r2SCAN meta-GGA gives CuRhF6 [No. 8] (remark: doubtful: it includes the strain energy of another functional's geometry) a relative energy vs. the C2/m ordering with 100% heteroatomic pairs of 28.41 meV atom⁻¹.
GAM predicts that Cu3Au-type Mn3Ge (+0.8% biaxial strain in the (111) plane) has a density of states within about 0.2 eV of the Fermi energy of 1.173 states/eV per atom, a Fermi-surface average of vF of 2.799 10⁵ m/s, a spin polarization P close to the Fermi level of -60.08 %, a largest on-site spin moment of 3.664 μB, an E(ε) − E(0) of 0.223 meV atom⁻¹ and an average in-plane stress (σxx + σyy)/2 (tensile > 0) of 1.234 GPa. When unstrained Mn3Ge (Pm-3m) is measured, the ordered moment is 0.87 μB (powder, for Mn, saturation magnetisation per Mn).
WC gives LuPt5As [P4/mmm] a density of states within about 0.2 eV of the Fermi energy of 0.260 states/eV per atom.
DFT (PBEsol) predicts that SrRhO6Br [P312] has a theoretical E_gap of 0.51 eV.
HSE12 predicts that Cu2SrO2 [No. 141] has a theoretical smallest direct gap of 3.690 eV. Experiment gives it a band gap of 3.3 eV (298 K).
mBEEF gives Ga4AgPd3Ca2 [No. 115] (+1% biaxial strain in the (001) plane, other dimensions held) a density of states within about 0.2 eV of the Fermi energy of 0.508 states/eV per atom.
DFT (PBEsol) gives MgCdZnSe3 [Imm2] a frequency of the lowest Γ-point optical mode (negative values denote imaginary frequencies) of 45.78 1/cm.
LAK predicts that L10 FeNi (remark: not the ground state; doubtful: it relaxed to a cell whose proportions differ from the given one's by over 8%) has a density of states within about 0.4 eV of the Fermi energy of 0.888 states/eV per atom and a largest on-site spin moment of 3.321 μB. Experiment gives Fe0.5Ni0.5 (alloy, Fm-3m) an ordered moment of 2.6 μB (for Fe, neutron diffraction and magnetometry).
DFT-LDA gives SnV2ZrSe8 [No. 164] (spins alternating (0001) planes) a density of states within about 0.4 eV of the Fermi energy of 0.530 states/eV per atom and a largest on-site spin moment of 1.280 μB.
MACE-MPA-0 (machine-learned potential) gives Al2Fe5V [No. 166] a formation energy per atom of -0.31 eV per atom.
WC predicts that OsLiF6 [No. 148] has a largest on-site spin moment of 1.960 μB.
DFT (PBEsol) gives Hg3PbTe4 [No. 215] a frequency of the lowest Γ-point optical mode (negative values denote imaginary frequencies) of 12.85 1/cm.